Relaxed structures from a DFT study of Li on Te's site in TeO2 (P41212)

They can include metastable forms and reference structures, such as a clean host or a free molecule. Learned potentials proposed many of the starting structures, and made any amorphous part.

A periodic cell (LiO64Te31, charge -1), relaxed in r2SCAN:
96
Lattice="0 9.6885 -7.7035 9.6885 0 -7.7035 -9.6885 0 -7.7035" pbc="T T T"
O -1.277 9.027 -20.707
O 1.121 7.946 -19.81
Te -0.086 9.544 -19.342
Te 4.635 9.535 -19.276
O -1.677 5.929 -18.713
O -0.697 8.393 -17.895
O 4.125 8.385 -17.876
Te -2.194 7.155 -17.357
Te 2.528 7.065 -17.296
O -3.52 5.468 -16.793
O 1.268 5.474 -16.753
O -1.139 6.662 -15.887
O 3.631 6.6 -15.834
Te -4.649 4.948 -15.421
Te 4.914 4.94 -15.28
Te 0.129 4.959 -15.328
Li 0.174 0.196 -15.109
O -8.081 8.479 -14.972
O -3.054 3.669 -14.859
O 6.616 8.512 -14.896
O 1.561 3.598 -14.835
O -3.067 8.62 -14.841
O 1.755 8.561 -14.839
O -4.13 6.119 -13.999
O 5.542 6.151 -14.001
O 0.676 6.117 -13.933
O 0.63 1.222 -13.55
Te -7.492 7.425 -13.598
Te -2.528 2.508 -13.463
Te -2.611 7.38 -13.516
Te 7.201 7.396 -13.501
Te 2.069 2.406 -13.428
Te 2.3 7.441 -13.448
O -1.176 4.081 -12.956
O -6.054 4.152 -12.989
O 3.695 4.294 -13.039
O 3.72 8.919 -13.036
O -6.135 9.013 -13.015
O -1.08 9.01 -12.934
O -3.656 3.088 -12.055
O -3.661 7.974 -12.076
O 5.993 3.064 -12.039
O 6.087 7.856 -12.041
O 1.264 8.141 -11.975
O 1.306 3.284 -11.905
Te 4.71 4.743 -11.564
Te 4.822 9.491 -11.602
Te -4.996 4.662 -11.532
Te -0.138 4.696 -11.506
O -6.355 1.256 -11.333
Te -0.196 9.358 -11.335
O 3.035 1.135 -11.06
O -1.76 1.172 -11.049
O -1.916 5.837 -11.024
O -6.604 5.923 -10.979
O 3.085 6.03 -11.024
O 4.132 3.584 -10.168
O 4.156 8.471 -10.17
O -5.603 3.512 -10.138
O -0.645 3.548 -10.092
O 9.119 3.488 -10.119
O -0.707 8.127 -10.074
Te -7.161 2.208 -9.933
Te -2.277 2.283 -9.639
Te 2.587 2.307 -9.64
Te -2.429 6.954 -9.598
Te 2.557 7.135 -9.583
Te 7.572 2.153 -9.527
O 6.151 0.598 -9.158
O -3.647 0.707 -9.157
O -3.74 5.426 -9.106
O 1.23 5.555 -9.078
O 1.271 0.693 -9.046
O -6.309 1.403 -8.442
O 3.757 1.732 -8.277
O 8.623 1.568 -8.168
O -1.203 1.725 -8.184
O -1.325 6.391 -8.178
O 3.731 6.565 -8.227
Te -4.779 0.133 -7.767
Te 5.028 0.105 -7.733
Te 0.139 0.172 -7.656
Te 0.119 4.925 -7.685
O 1.787 3.701 -7.196
O -3.104 3.745 -7.136
O -4.326 1.382 -6.429
O 5.547 1.248 -6.322
O 0.592 6.057 -6.261
O 0.681 1.304 -6.236
Te -2.639 2.523 -5.777
Te 2.343 2.523 -5.835
O -1.221 4.029 -5.224
O 1.316 3.067 -4.346
Te -0.127 4.649 -3.826
O -1.593 1.015 -3.333
O 0.994 0.565 -2.549

A periodic cell (LiO32Te15, charge -1), relaxed in r2SCAN with forces of up to 0.47 eV/Å left:
48
Lattice="-9.6885 0 0 0 -9.6885 0 -4.8443 -4.8443 7.7035" pbc="T T T"
Te -9.567 -4.732 0.027
Te -4.636 -4.737 0.041
Li -9.234 -9.526 0.316
O -7.968 -1.234 0.416
O -3 -6.053 0.512
O -3.11 -1.14 0.506
O -8.176 -6.152 0.599
O -4.186 -8.389 1.421
O -8.997 -3.627 1.442
O -4.064 -3.583 1.411
Te -7.407 -2.277 1.814
O -9.021 -8.505 1.941
Te -2.509 -2.218 1.917
Te -7.58 -7.248 2.037
Te -2.514 -7.172 1.958
O -6.07 -10.307 2.349
O -10.931 -10.303 2.378
O -6.014 -5.475 2.372
O -10.889 -5.585 2.473
O -8.489 -11.395 3.286
O -3.649 -11.346 3.313
O -3.615 -6.601 3.345
O -8.415 -6.392 3.531
Te -9.737 -9.784 3.732
Te -5 -9.755 3.775
Te -4.992 -4.98 3.848
Te -9.861 -4.963 3.921
O -6.623 -3.693 4.268
O -6.68 -8.577 4.351
O -11.428 -8.521 4.368
O -11.668 -3.789 4.445
O -10.392 -11.073 5.137
O -5.51 -10.937 5.153
O -5.558 -6.216 5.155
O -10.356 -6.083 5.342
Te -7.009 -12.242 5.685
Te -11.969 -12.117 5.712
Te -11.978 -7.451 5.82
Te -7.107 -7.391 5.777
O -4.445 -13.458 6.243
O -13.213 -9.077 6.347
O -8.365 -9.052 6.332
O -8.375 -4.069 6.351
O -5.632 -12.947 6.914
O -11.018 -12.902 7.153
O -10.815 -8.01 7.2
O -5.96 -7.932 7.175
Te -9.551 -14.357 7.7

A periodic cell (LiO32Te15, charge -1), relaxed in HSE06 with forces of up to 0.13 eV/Å left:
48
Lattice="-9.6885 0 0 0 -9.6885 0 -4.8443 -4.8443 7.7035" pbc="T T T"
Te -9.495 -4.742 0.011
O -8.077 -1.12 0.411
O -3.086 -6.003 0.466
O -3.246 -1.242 0.484
O -8.212 -6.254 0.757
O -4.193 -8.386 1.326
O -4.205 -3.663 1.352
O -8.941 -3.643 1.42
Te -7.525 -2.133 1.808
Te -2.57 -7.157 1.863
Te -2.707 -2.35 1.881
Te -7.396 -7.107 2.222
O -10.851 -5.589 2.418
O -1.597 -10.354 2.454
O -6.205 -10.266 2.463
O -6.073 -5.682 2.488
O -9.075 -8.738 2.593
O -8.719 -11.337 3.235
O -3.887 -11.571 3.275
O -3.604 -6.627 3.317
Te -9.985 -9.882 3.648
O -8.376 -6.404 3.647
Te -5.007 -9.885 3.84
Te -9.856 -4.907 3.847
Te -4.95 -4.97 3.92
O -11.344 -3.457 4.165
O -11.196 -8.408 4.296
O -6.481 -8.428 4.382
O -6.539 -3.778 4.4
O -5.536 -10.942 5.274
O -10.206 -10.676 5.262
O -5.398 -6.121 5.314
O -10.538 -5.915 5.286
Te -12.173 -12.434 5.706
Te -11.925 -7.426 5.753
Te -7.007 -7.35 5.83
O -13.339 -4.172 5.826
Te -7.067 -12.39 5.874
O -8.325 -8.933 6.262
O -8.49 -4.206 6.262
O -13.106 -9.11 6.372
O -10.954 -12.921 7.067
O -10.759 -7.91 7.122
O -6.02 -12.974 7.237
O -5.903 -7.981 7.202
Li -14.296 -4.684 7.363
Te -9.495 -9.558 7.566
Te -9.63 -14.385 7.664

A periodic cell (LiO32Te15, charge -2, net moment 1 μB), relaxed in HSE06 with forces of up to 0.18 eV/Å left:
48
Lattice="-9.6885 0 0 0 -9.6885 0 -4.8443 -4.8443 7.7035" pbc="T T T"
Te -9.526 -4.761 0.004
O -7.996 -1.21 0.386
O -3.116 -6.022 0.493
O -3.18 -1.21 0.49
O -8.25 -6.295 0.682
O -4.169 -8.429 1.36
O -8.945 -3.681 1.418
O -4.143 -3.624 1.388
Te -7.472 -2.213 1.8
Te -2.58 -7.17 1.885
Te -2.596 -2.257 1.91
O -9.059 -8.631 2.052
Te -7.573 -7.289 2.14
O -11.13 -10.296 2.419
O -10.881 -5.586 2.433
O -6.153 -10.312 2.451
O -6.144 -5.582 2.473
O -8.646 -11.342 3.183
O -3.775 -11.476 3.297
O -3.664 -6.612 3.288
O -8.475 -6.546 3.605
Te -9.85 -9.792 3.674
Te -5.034 -4.997 3.845
Te -5.009 -9.865 3.852
Te -9.867 -4.938 3.862
O -11.357 -3.548 4.206
O -11.315 -8.371 4.301
O -6.581 -8.524 4.391
O -6.586 -3.755 4.419
O -10.308 -10.764 5.179
O -5.468 -6.176 5.243
O -5.508 -10.959 5.268
O -10.512 -5.935 5.323
Te -12.118 -12.417 5.747
Te -11.961 -7.401 5.782
Te -7.032 -7.366 5.81
Te -7.091 -12.356 5.881
O -13.286 -4.105 6.036
O -8.346 -8.967 6.317
O -8.473 -4.204 6.269
O -13.141 -9.109 6.375
O -10.863 -12.878 7.113
O -10.785 -7.925 7.139
O -5.915 -7.974 7.183
O -6.066 -12.907 7.272
Te -9.502 -9.545 7.648
Te -9.618 -14.382 7.669
Li -14.191 -14.154 7.669

A periodic cell (LiO32Te15, charge -3), relaxed in HSE06 with forces of up to 0.27 eV/Å left:
48
Lattice="-9.6885 0 0 0 -9.6885 0 -4.8443 -4.8443 7.7035" pbc="T T T"
Li -9.289 -9.296 0.002
Te -9.537 -4.746 0.013
Te -4.672 -4.671 0
O -8.015 -1.225 0.438
O -3.096 -6.003 0.511
O -3.09 -1.119 0.518
O -8.093 -6.078 0.55
O -4.172 -8.401 1.37
O -8.999 -3.648 1.427
O -4.091 -3.549 1.371
O -8.99 -8.441 1.674
Te -7.482 -2.24 1.837
Te -2.545 -7.16 1.885
Te -2.521 -2.198 1.929
Te -7.597 -7.279 1.964
O -10.84 -5.599 2.409
O -6.032 -5.431 2.399
O -11.053 -10.321 2.536
O -6.133 -10.323 2.451
O -8.601 -11.426 3.266
O -3.743 -11.443 3.288
O -3.609 -6.573 3.293
O -8.437 -6.509 3.491
Te -4.997 -4.961 3.837
Te -9.806 -9.841 3.87
Te -5.002 -9.845 3.852
Te -9.816 -4.971 3.853
O -11.354 -3.593 4.212
O -6.6 -8.588 4.415
O -11.418 -8.453 4.41
O -6.582 -3.755 4.438
O -5.478 -6.209 5.168
O -5.478 -10.977 5.253
O -10.277 -10.878 5.305
O -10.443 -5.996 5.296
Te -12.123 -12.444 5.74
Te -12.005 -7.387 5.817
Te -7.043 -7.365 5.774
Te -7.083 -12.326 5.869
O -13.286 -4.146 6.03
O -13.246 -9.015 6.335
O -8.395 -8.935 6.332
O -8.493 -4.153 6.276
O -10.924 -12.937 7.155
O -10.848 -7.939 7.192
O -5.965 -7.934 7.186
O -6.07 -12.857 7.269
Te -9.59 -14.379 7.691

A periodic cell (LiO32Te15, charge -2, net moment 1 μB), relaxed in HSE06:
48
Lattice="-9.6885 0 0 0 -9.6885 0 -4.8443 -4.8443 7.7035" pbc="T T T"
Te -4.663 -4.676 0.028
Li -9.346 -9.192 0.053
O -8.038 -1.188 0.416
O -3.113 -5.997 0.529
O -3.168 -1.179 0.511
O -8.169 -6.207 0.594
O -4.143 -8.429 1.383
O -8.972 -3.678 1.408
O -4.125 -3.573 1.437
Te -7.512 -2.222 1.806
O -9.039 -8.542 1.883
Te -2.56 -7.156 1.906
Te -2.559 -2.217 1.937
Te -7.61 -7.315 2.029
O -11.08 -10.268 2.422
O -10.84 -5.597 2.419
O -6.08 -5.498 2.425
O -6.13 -10.332 2.454
O -8.674 -11.393 3.217
O -3.645 -6.574 3.3
O -3.695 -11.426 3.353
O -8.436 -6.536 3.545
Te -9.836 -9.79 3.727
Te -9.797 -4.996 3.849
Te -5.028 -4.977 3.838
Te -5.025 -9.839 3.863
O -11.342 -3.581 4.19
O -11.42 -8.414 4.346
O -6.617 -8.553 4.394
O -6.586 -3.731 4.407
O -10.507 -10.873 5.203
O -5.492 -6.175 5.221
O -5.518 -10.953 5.271
O -10.48 -5.971 5.3
Te -11.92 -12.334 5.706
Te -11.995 -7.403 5.805
Te -7.05 -7.372 5.796
Te -7.081 -12.336 5.867
O -13.212 -3.907 6.135
O -13.193 -9.091 6.346
O -8.44 -4.22 6.273
O -8.391 -8.968 6.352
O -10.761 -12.79 7.112
O -5.941 -7.967 7.175
O -10.829 -7.93 7.176
O -6.067 -12.863 7.271
Te -9.561 -14.385 7.69
Te -14.389 -9.61 7.701

A periodic cell (LiO32Te15, charge -1), relaxed in DD-RSH-CAM with forces of up to 0.47 eV/Å left:
48
Lattice="-9.6885 0 0 0 -9.6885 0 -4.8443 -4.8443 7.7035" pbc="T T T"
O -8.098 -1.101 0.429
O -3.1 -5.979 0.501
O -3.254 -1.221 0.511
O -8.189 -6.201 0.779
O -4.179 -8.369 1.294
O -4.211 -3.637 1.333
O -8.944 -3.625 1.396
Te -7.57 -2.109 1.813
Te -2.59 -7.136 1.861
Te -2.748 -2.336 1.885
Te -7.409 -7.064 2.223
O -10.878 -5.598 2.444
O -1.645 -10.373 2.508
O -6.251 -10.282 2.496
O -6.082 -5.688 2.516
O -9.095 -8.722 2.643
O -8.788 -11.33 3.18
O -3.923 -11.567 3.252
O -3.631 -6.618 3.288
Te -10.009 -9.874 3.639
O -8.391 -6.379 3.621
Te -5.045 -9.916 3.842
Te -9.881 -4.921 3.841
Te -4.959 -4.995 3.915
O -11.333 -3.48 4.194
O -11.225 -8.424 4.293
O -6.471 -8.45 4.406
O -6.521 -3.826 4.425
O -5.563 -10.982 5.245
O -10.148 -10.621 5.267
O -5.391 -6.148 5.28
O -10.546 -5.937 5.254
Te -12.154 -12.469 5.719
Te -11.896 -7.438 5.737
Te -6.971 -7.375 5.831
Te -7.055 -12.434 5.863
O -13.312 -4.177 5.855
O -8.249 -8.915 6.335
O -8.474 -4.215 6.279
O -13.079 -9.102 6.392
O -10.916 -12.94 7.037
O -10.711 -7.923 7.057
O -6.01 -12.999 7.208
O -5.839 -7.972 7.167
Li -14.284 -4.686 7.35
Te -9.468 -9.537 7.562
Te -9.608 -14.371 7.665
Te -14.317 -9.553 7.7

A periodic cell (LiO32Te15, charge -2, net moment 1 μB), relaxed in DD-RSH-CAM with forces of up to 0.11 eV/Å left:
48
Lattice="-9.6885 0 0 0 -9.6885 0 -4.8443 -4.8443 7.7035" pbc="T T T"
O -7.996 -1.195 0.397
O -3.121 -5.993 0.524
O -3.187 -1.178 0.517
O -8.269 -6.272 0.717
O -4.157 -8.399 1.331
O -8.938 -3.662 1.395
O -4.133 -3.594 1.364
Te -7.501 -2.189 1.803
Te -2.6 -7.147 1.886
Te -2.622 -2.226 1.911
O -9.091 -8.615 2.042
Te -7.616 -7.276 2.146
O -11.15 -10.306 2.456
O -6.181 -10.325 2.475
O -10.908 -5.591 2.463
O -6.167 -5.609 2.499
O -8.678 -11.312 3.138
O -3.797 -11.458 3.273
O -3.684 -6.601 3.265
O -8.5 -6.543 3.593
Te -9.855 -9.784 3.658
Te -5.062 -5.031 3.847
Te -5.037 -9.89 3.852
Te -9.893 -4.954 3.864
O -11.346 -3.572 4.241
O -11.311 -8.381 4.304
O -6.575 -8.55 4.418
O -6.572 -3.804 4.447
O -5.528 -10.997 5.233
O -10.267 -10.742 5.165
O -5.473 -6.217 5.211
O -10.521 -5.954 5.3
Te -12.101 -12.447 5.76
Te -11.932 -7.421 5.769
Te -7.006 -7.392 5.812
Te -7.076 -12.395 5.868
O -13.258 -4.105 6.075
O -8.46 -4.201 6.288
O -13.115 -9.105 6.402
O -8.302 -8.951 6.357
O -10.827 -12.885 7.079
O -10.752 -7.935 7.096
O -6.057 -12.918 7.248
O -5.878 -7.981 7.154
Te -9.474 -9.518 7.646
Te -9.595 -14.357 7.674
Li -14.184 -14.146 7.67
Te -14.347 -9.579 7.702

A periodic cell (LiO32Te15, charge -3), relaxed in DD-RSH-CAM with forces of up to 0.16 eV/Å left:
48
Lattice="-9.6885 0 0 0 -9.6885 0 -4.8443 -4.8443 7.7035" pbc="T T T"
Li -9.274 -9.28 0.002
Te -9.512 -4.723 0.013
Te -4.649 -4.649 0
O -3.103 -5.977 0.543
O -8.028 -1.22 0.465
O -3.097 -1.098 0.55
O -8.099 -6.033 0.58
O -4.158 -8.373 1.339
O -4.088 -3.529 1.349
O -9.004 -3.625 1.409
O -8.999 -8.404 1.637
Te -7.508 -2.23 1.849
Te -2.562 -7.131 1.892
Te -2.548 -2.179 1.934
Te -7.641 -7.249 1.954
O -10.87 -5.598 2.436
O -6.024 -5.426 2.43
O -6.162 -10.339 2.479
O -11.082 -10.342 2.566
O -8.636 -11.404 3.238
O -3.764 -11.431 3.267
O -3.625 -6.571 3.279
O -8.467 -6.499 3.458
Te -5.029 -9.873 3.852
Te -9.82 -9.845 3.854
Te -9.839 -4.995 3.852
Te -5.001 -4.975 3.851
O -11.344 -3.623 4.247
O -6.587 -8.608 4.437
O -11.415 -8.469 4.425
O -6.56 -3.791 4.467
O -5.498 -6.237 5.137
O -5.494 -11.006 5.226
O -10.271 -10.869 5.274
O -10.442 -6.026 5.268
Te -12.096 -12.484 5.751
Te -11.976 -7.406 5.811
Te -7.023 -7.392 5.77
Te -7.075 -12.35 5.856
O -13.249 -4.155 6.067
O -8.47 -4.158 6.296
O -13.219 -9.001 6.365
O -8.374 -8.931 6.353
O -10.878 -12.944 7.124
O -6.066 -12.871 7.239
O -10.822 -7.946 7.161
O -5.943 -7.942 7.154
Te -9.568 -14.357 7.692

A periodic cell (LiO32Te15, charge -2, net moment 1 μB), relaxed in DD-RSH-CAM with forces of up to 0.17 eV/Å left:
48
Lattice="-9.6885 0 0 0 -9.6885 0 -4.8443 -4.8443 7.7035" pbc="T T T"
Te -4.64 -4.657 0.031
Li -9.33 -9.173 0.059
O -8.056 -1.182 0.438
O -3.182 -1.145 0.543
O -8.183 -6.158 0.627
O -3.118 -5.969 0.565
O -4.128 -8.396 1.35
O -8.982 -3.652 1.386
O -4.116 -3.544 1.409
Te -7.549 -2.208 1.816
O -9.051 -8.513 1.855
Te -2.572 -7.131 1.911
Te -2.584 -2.198 1.937
Te -7.656 -7.309 2.015
O -6.076 -5.493 2.446
O -11.107 -10.281 2.463
O -6.166 -10.347 2.481
O -10.865 -5.599 2.451
O -8.712 -11.377 3.192
O -3.724 -11.412 3.319
O -3.651 -6.57 3.285
O -8.469 -6.531 3.514
Te -9.862 -9.807 3.737
Te -5.036 -5.003 3.84
Te -5.055 -9.856 3.862
Te -9.81 -5.023 3.853
O -11.335 -3.6 4.227
O -6.612 -8.58 4.418
O -11.425 -8.441 4.374
O -6.559 -3.77 4.438
O -5.537 -10.982 5.236
O -10.502 -10.897 5.176
O -5.509 -6.214 5.18
O -10.482 -6.006 5.273
Te -11.872 -12.319 5.699
Te -11.975 -7.423 5.806
Te -7.029 -7.398 5.79
Te -7.062 -12.362 5.856
O -13.159 -3.911 6.173
O -8.411 -4.22 6.294
O -13.173 -9.077 6.375
O -8.365 -8.96 6.382
O -10.719 -12.788 7.068
O -5.918 -7.973 7.142
O -10.805 -7.947 7.145
O -6.045 -12.873 7.24
Te -9.533 -14.358 7.688
Te -14.37 -9.59 7.7

A periodic cell (LiO32Te15, charge -2, atomic moments summing to 0.8 μB), relaxed in r2SCAN with forces of up to 0.13 eV/Å left:
48
Lattice="-9.6885 0 0 0 -9.6885 0 -4.8443 -4.8443 7.7035" pbc="T T T"
O -7.987 -1.202 0.384
O -3.103 -6.023 0.493
O -3.162 -1.207 0.49
O -8.252 -6.305 0.664
O -4.175 -8.429 1.369
O -8.949 -3.686 1.417
O -4.152 -3.625 1.391
Te -7.456 -2.229 1.802
Te -2.56 -7.189 1.889
Te -2.575 -2.273 1.91
O -9.064 -8.635 2.041
Te -7.555 -7.296 2.13
O -11.12 -10.294 2.432
O -10.879 -5.571 2.428
O -6.153 -10.301 2.45
O -6.151 -5.572 2.459
O -8.642 -11.364 3.189
O -3.772 -11.491 3.301
O -3.666 -6.616 3.291
O -8.468 -6.549 3.604
Te -9.828 -9.787 3.694
Te -4.987 -9.847 3.85
Te -5.029 -4.984 3.84
Te -9.848 -4.918 3.857
O -11.365 -3.547 4.202
O -11.323 -8.37 4.301
O -6.592 -8.521 4.388
O -6.604 -3.753 4.407
O -10.302 -10.78 5.209
O -5.46 -6.174 5.244
O -5.498 -10.96 5.266
O -10.502 -5.928 5.325
Te -12.133 -12.406 5.754
Te -11.979 -7.379 5.782
Te -7.054 -7.345 5.814
Te -7.109 -12.339 5.872
O -13.293 -4.119 6.035
O -8.34 -8.974 6.323
O -8.481 -4.208 6.267
O -13.142 -9.12 6.368
O -10.868 -12.871 7.124
O -10.783 -7.91 7.139
O -5.912 -7.957 7.182
O -6.068 -12.894 7.267
Te -9.52 -9.561 7.645
Te -9.63 -14.398 7.678
Li -14.222 -14.18 7.668
Te -14.39 -9.615 7.698

A periodic cell (LiO32Te15, charge -2, atomic moments summing to 0.8 μB), relaxed in r2SCAN with forces of up to 0.29 eV/Å left:
48
Lattice="-9.6885 0 0 0 -9.6885 0 -4.8443 -4.8443 7.7035" pbc="T T T"
Te -4.681 -4.693 0.037
Li -9.38 -9.224 0.051
O -8.03 -1.196 0.412
O -3.102 -5.992 0.543
O -3.157 -1.167 0.509
O -8.163 -6.195 0.59
O -4.155 -8.425 1.387
O -8.989 -3.677 1.414
O -4.133 -3.56 1.439
Te -7.495 -2.245 1.808
O -9.052 -8.535 1.866
Te -2.54 -7.175 1.915
Te -2.541 -2.231 1.933
Te -7.594 -7.327 2.016
O -11.077 -10.254 2.425
O -10.838 -5.587 2.417
O -6.06 -5.474 2.412
O -6.14 -10.316 2.452
O -8.672 -11.404 3.218
O -3.638 -6.59 3.315
O -3.696 -11.435 3.35
O -8.435 -6.544 3.539
Te -9.824 -9.781 3.734
Te -9.775 -4.98 3.846
Te -5.005 -4.956 3.838
Te -5.015 -9.822 3.863
O -11.347 -3.575 4.176
O -6.637 -8.556 4.391
O -11.431 -8.426 4.351
O -6.594 -3.732 4.409
O -10.489 -10.891 5.207
O -5.489 -6.184 5.211
O -5.512 -10.954 5.272
O -10.455 -5.982 5.297
Te -11.937 -12.327 5.705
Te -12.009 -7.381 5.807
Te -7.071 -7.354 5.8
Te -7.097 -12.315 5.867
O -13.21 -3.938 6.138
O -13.194 -9.098 6.348
O -8.437 -4.232 6.268
O -8.394 -8.984 6.354
O -10.753 -12.77 7.112
O -10.829 -7.921 7.178
O -5.945 -7.949 7.178
O -6.07 -12.847 7.277
Te -9.575 -14.397 7.692
Te -14.412 -9.623 7.699

A periodic cell (LiO32Te15, charge -2, net moment 1 μB), relaxed in DD-RSH-CAM with forces of up to 0.22 eV/Å left:
48
Lattice="-9.6885 0 0 0 -9.6885 0 -4.8443 -4.8443 7.7035" pbc="T T T"
Te -4.741 -9.525 0.001
Te -9.512 -4.685 0.013
O -8.025 -1.199 0.463
O -3.102 -5.959 0.552
O -7.94 -5.873 0.634
O -3.125 -1.075 0.56
O -4.23 -8.332 1.329
O -4.117 -3.521 1.323
O -9.064 -3.567 1.411
O -8.766 -8.312 1.522
Te -7.518 -2.216 1.847
Te -2.588 -7.122 1.896
Te -2.554 -2.185 1.915
Te -7.474 -7.034 2.002
O -10.851 -5.639 2.431
O -11.06 -10.353 2.524
O -6.138 -10.384 2.462
O -6.062 -5.652 2.524
O -3.738 -11.458 3.288
O -8.613 -11.403 3.266
O -3.605 -6.578 3.33
O -8.44 -6.488 3.479
Te -5.022 -9.911 3.846
Te -9.846 -9.881 3.864
Te -9.869 -4.968 3.854
Te -4.971 -5.019 3.964
O -11.369 -3.622 4.189
O -6.568 -8.571 4.381
O -11.416 -8.495 4.413
O -6.536 -3.864 4.511
O -5.499 -11.015 5.232
O -5.436 -6.262 5.241
O -10.333 -10.913 5.266
O -10.445 -6.021 5.255
Te -12.146 -12.502 5.691
Te -11.974 -7.418 5.791
Te -7.033 -7.437 5.765
Te -7.053 -12.392 5.889
O -13.353 -4.205 5.86
O -13.24 -8.972 6.35
O -8.384 -8.956 6.292
O -8.494 -4.138 6.313
O -11 -13.029 7.077
O -10.81 -7.96 7.136
O -5.986 -8.023 7.166
O -6.028 -12.899 7.269
Li -14.026 -14.184 7.644
Te -9.499 -9.481 7.669

A periodic cell (LiO32Te15, charge -2, atomic moments summing to 0.8 μB), relaxed in r2SCAN with forces of up to 0.20 eV/Å left:
48
Lattice="-9.6885 0 0 0 -9.6885 0 -4.8443 -4.8443 7.7035" pbc="T T T"
Li -9.332 -9.37 0.032
Te -9.558 -4.784 0.028
Te -4.712 -4.674 0.055
O -8.047 -1.219 0.429
O -3.117 -1.073 0.521
O -8.026 -6.023 0.58
O -3.068 -5.941 0.559
O -4.273 -8.3 1.33
O -9.053 -3.633 1.436
O -4.136 -3.503 1.392
O -8.953 -8.446 1.669
Te -7.497 -2.26 1.824
Te -2.539 -7.139 1.913
Te -2.505 -2.208 1.894
Te -7.553 -7.276 1.956
O -6.114 -10.342 2.431
O -10.772 -5.659 2.374
O -11.009 -10.307 2.456
O -5.944 -5.487 2.502
O -8.591 -11.448 3.296
O -3.677 -11.435 3.319
O -3.527 -6.485 3.398
O -8.388 -6.52 3.51
Te -9.77 -5.004 3.845
Te -9.825 -9.869 3.864
Te -5.007 -9.835 3.852
Te -4.949 -4.992 4.007
O -11.397 -3.627 4.1
O -6.643 -8.613 4.401
O -11.459 -8.51 4.414
O -6.523 -3.796 4.508
O -10.41 -10.991 5.247
O -5.463 -10.995 5.254
O -5.447 -6.273 5.281
O -10.421 -6.033 5.279
Te -12.142 -12.398 5.575
O -3.79 -4.207 5.672
Te -12.03 -7.407 5.819
Te -7.114 -7.416 5.792
Te -7.074 -12.303 5.903
O -13.275 -9.023 6.334
O -8.466 -8.995 6.314
O -8.532 -4.106 6.28
O -11.146 -13.088 7.042
O -10.867 -7.95 7.215
O -6.05 -8.006 7.215
O -6.05 -12.83 7.32
Te -9.618 -14.392 7.701
